Simulation summary

Calculations on GaAl2N3 (C222, no. 21) (+3% (100) biaxial strain) with DFT (LDA) (remark: doubtful) yield a me* of 0.27 m₀.

Calculations on Cu2InAlO4 (P2/m) (+1.5% uniaxial strain along [010]) with DFT-PBEsol yield an average volume per atom of 11.8 Å³ per atom.

With DFT (LDA), we obtain for rock-salt ScN (+1.5% (001) biaxial strain) an average volume per atom of 11.1 Å³ per atom. In the lab, unstrained ScN (Fm-3m) shows a volume of 11.39 Å³/atom (diffraction).

Calculations on SnGeCO (R3m, no. 160) with revPBE yield a harmonic mean of the directional hole effective masses of 0.560 m₀.

Calculations on D022 TaAl3 (pressurized to 8 GPa) with SCAN yield a density of electronic states g(E) within roughly 0.2 eV on either side of the Fermi level of 0.114 states/eV per atom.

With DFT (r2SCAN), we obtain for CuNb (Pm-3m, no. 221) a Fermi velocity averaged over the Fermi surface of 4.224 10⁵ m/s.

With DFT-PBEsol, we obtain for Ag a cell parameter a of 4.052 angstrom, a ρ of 10.77 g/cm³ and a ⟨dNN⟩ of 2.865 angstrom. In the lab, it shows a = 4.08 Å and a density of 10.5 g/cm³ (bulk).

Calculations on Hf5ZrN6 (P-6m2, no. 187) with PW91 yield a density of electronic states g(E) within roughly 0.4 eV on either side of the Fermi level of 0.250 states/eV per atom.

With PBE+D3(BJ), we obtain for BiTe (F-43m, no. 216) a ΔEf of 0.31 eV per atom. Experiment gives BiTe (P-3m1) a formation enthalpy of -34 kJ/mol (298 K, EMF of concentration cells).

With DFT-PBEsol, we obtain for Cu (remark: doubtful) an incompressibility of 175 GPa. Experimentally, it has a bulk modulus of 137.8 GPa.

With rev-vdW-DF2, we obtain for HgSSe4 (Pmn21, no. 31) an average volume per atom of 32.1 Å³ per atom.

Calculations on TlGaSe2 (I222, no. 23) with PET-OMat-S (machine-learned potential) yield an average volume per atom of 27.6 Å³ per atom. Measurements on TlGaSe2 (I4/mcm) find a volume of 26.01 Å³/atom (diffraction).

With WC, we obtain for InS (Fm-3m, no. 225) a DOS at EF of 0.527 states/eV per atom and a Fermi velocity averaged over the Fermi surface of 7.544 10⁵ m/s.

With WC, we obtain for NiMnSb (I-4m2, no. 119) (remark: not the ground state; doubtful: it includes the strain energy of another functional's geometry) a ΔEf of -0.10 eV per atom.

With DFT-PBEsol, we obtain for PbB2GeO6 (R-3, no. 148) (-1.5% (0001) biaxial strain) a cell parameter a of 4.734 angstrom, a c-axis length of 16.89 angstrom, a ρ of 6.039 g/cm³, a ⟨dNN⟩ of 1.544 angstrom, a shortest center-to-vertex distance in the B coordination polyhedron of 1.377 angstrom and a first-shell B bond distance (max.) of 1.377 angstrom.

With DFT (r2SCAN), we obtain for hexagonal MoP an average volume per atom of 14.4 Å³ per atom. When MoP (P-6m2) is measured, the volume is 14.35 Å³/atom (diffraction).

With DFT-PBEsol, we obtain for a sheet of TiMoTe4 (uniaxially strained by +2% along a shortest lattice vector) a cell parameter a of 3.344 angstrom, a unit-cell parameter b of 6.441 angstrom, a ⟨dNN⟩ of 2.729 angstrom, a thickness excluding van der Waals radii of 4.154 angstrom, a shortest center-to-vertex distance in the Ti coordination polyhedron of 2.724 angstrom and a first-shell Ti bond distance (max.) of 3.344 angstrom.

With DFT-PBE, we obtain for Ni3Hg2Ga (P4/mmm, no. 123) (uniaxial strain ∥ [110]: +1.5%, transverse dimensions constant) a density of electronic states g(E) within roughly 0.2 eV on either side of the Fermi level of 0.579 states/eV per atom, a ΔE vs. the undeformed cell of 1.628 meV per atom and a uniaxial stress (tension positive) of 2.585 GPa.

With DFT-PBEsol, we obtain for Ge2O3 (P21/c, no. 14) a me* of 0.89 m₀.

Calculations on defect chalcopyrite CdGa2Se4 with PBE+D3 yield a calculated lowest direct band-gap energy E_dir of 1.466 eV. Experimentally, it has a smallest direct gap of 2.41 eV (optical absorption).

Calculations on HfZrO4 (P-4m2, no. 115) (-1.2% (001) biaxial strain) with DFT-PBE yield a calculated lowest direct band-gap energy E_dir of 4.450 eV.

With DFT-PBEsol, we obtain for K4AgAuBi2 (C2/m, no. 12) (-1% (100) biaxial strain) an average volume per atom of 34.0 Å³ per atom.

Calculations on CoCuAl (P3m1, no. 156) with DFT-PBE yield an average volume per atom of 12.5 Å³ per atom.

Calculations on InBN2 (R-3m) with DFT-PBEsol (remark: without LO-TO splitting) yield a highest Γ-point phonon frequency of 637 cm^-1.

With WC, we obtain for beta-cristobalite SiO2 (Fd-3m, no. 227) ((111) plane strained biaxially by +1%, remaining dimensions unchanged) a calculated band gap of 5.46 eV. In experiments on unstrained SiO2 (amorphous, fused silica), the band gap is 9.0 eV (298 K).

With DFT-PBE, we obtain for ScPb2SbO6 (Imm2, no. 44) a calculated band gap of 2.80 eV.

Calculations on SnSi2O6 (C2, no. 5) with rigid-ion Morse (force field) yield a lowest optical phonon frequency at Γ (imaginary shown as negative) of 101.2 cm^-1.

Calculations on FeCr2S4 (Fd-3m, no. 227) with DFT (r2SCAN) yield a density of electronic states g(E) within roughly 0.4 eV on either side of the Fermi level of 0.359 states/eV per atom, a spin polarization near EF of 96.26 % and a maximum spin magnetic moment on a single atom of 3.067 Bohr magnetons. In the lab, it shows an ordered moment of 3.69 μB (for Fe, 4 K, neutron powder diffraction).

With rVV10, we obtain for orthorhombic GeS (Pnma, no. 62) an average volume per atom of 22.2 Å³ per atom. As measured, GeS (Pnma) has a volume of 20.48 Å³/atom (diffraction).

With r²SCAN+rVV10, we obtain for CdNiCl4 (C2/m, no. 12) (uniaxial strain ∥ [010]: +2.4%, transverse dimensions constant) a maximum spin magnetic moment on a single atom of 1.627 Bohr magnetons.

With GW (G₀W₀@PBE), we obtain for CsPbBr2I (P4/mmm) a calculated lowest direct band-gap energy E_dir of 2.057 eV.

With DFT (r2SCAN), we obtain for a sheet of WSSe (+1.2% biaxial strain in its plane) a calculated lowest direct band-gap energy E_dir of 1.643 eV.